1. Ge3Si (space group P3m1): GFN1-xTB (tight binding) (remark: without LO-TO splitting) highest phonon wavenumber at q = 0 (without LO–TO splitting) 323 cm^-1
2. CrSrB<sub>3</sub>O<sub>7</sub> (space group Cmme): DFT (r2SCAN) net spin moment 0.2 μB/atom
3. Cr<sub>2</sub>CuK<sub>3</sub>O<sub>8</sub> (space group P-3m1), in the unit cell of K<sub>3</sub>NaCr<sub>2</sub>O<sub>8</sub>: DFT (PBE) average nearest-neighbor distance ⟨d<sub>NN</sub>⟩ 1.965 angstrom, avg. NN distance at the Cu site (6 neighbors) 2.270 angstrom
4. mercuric telluride (space group P3<sub>2</sub>21): PET-OMat-S+D3(BJ) (machine-learned potential) wavenumber of the lowest-lying optical phonon at the Brillouin zone centre (negative if imaginary) 27.28 cm^-1
5. AgCo<sub>3</sub> (space group P-6m2): DFT (PBE) net spin moment 1.2 μB/atom
6. Ti<sub>2</sub>LiNaO<sub>4</sub> (space group C2/m), (001)-plane biaxial strain: +2%: DFT (PBEsol) longest O–neighbour distance in the first coordination sphere 2.312 angstrom, ε<sub>⊥</sub> (normal to the (001) plane) -0.896 %
7. LaCuC<sub>2</sub>O<sub>6</sub> (space group R-3): PBE+U+D3 computed bandgap 1.8 eV
8. Cd2HgZnTe4 (space group P3m1): Stillinger-Weber (force field) bulk modulus B 46 GPa
9. Cr<sub>4</sub>Sm<sub>3</sub>Ge<sub>2</sub>Si<sub>2</sub> (space group Immm): DFT (PBE) formation energy -0.4 eV per atom
10. gallium(III) antimonide, (001)-plane biaxial strain: +3%: DFT (PBEsol) (remark: without LO-TO splitting) highest phonon wavenumber at q = 0 (without LO–TO splitting) 212 cm^-1 [expt.: GaSb (F-43m): highest zone-centre phonon 226 cm⁻¹ (by Raman scattering, on a bulk sample)]
11. tantalum(V) oxide (space group Cmmm), uniaxial [010] strain of +1%: DFT (LDA) atomic volume 13 Å³/atom [expt.: unstrained Ta2O5 (Pmmm): volume 12.73 Å³/atom (diffraction)]
12. δ-gallium(II) selenide, (0001)-plane biaxial strain: -1.2%: r2SCAN+D3(BJ)-ATM wavenumber of the lowest-lying optical phonon at the Brillouin zone centre (negative if imaginary) 11.67 cm^-1, direction-averaged optical dielectric constant 6.705, directionally averaged long-wavelength refractive index 2.590 [expt.: unstrained GaSe (phase not stated): electronic permittivity 7.443 (high frequency), refractive index 3 (at 514 nm, coarsely rounded value)]